First-principles data

Formula & Symmetry & Theory & V/N [A^3/atom] & experimental value \\
\hline
Ti7InN2 & Fm-3m & AM05 & 14.2 & - \\
Hf4Fe3Co & Pmmm & PBEsol & 14.8 & - \\
WTeO6 & Cmmm & r2SCAN & 14.6 & - \\
Cs2SnI6 (cesium hexaiodostannate) & Fm-3m & PET-MAD-S 1.6 (machine-learned potential) & 44.9 & volume = 43.67 Å³/atom (293 K, diffraction) \\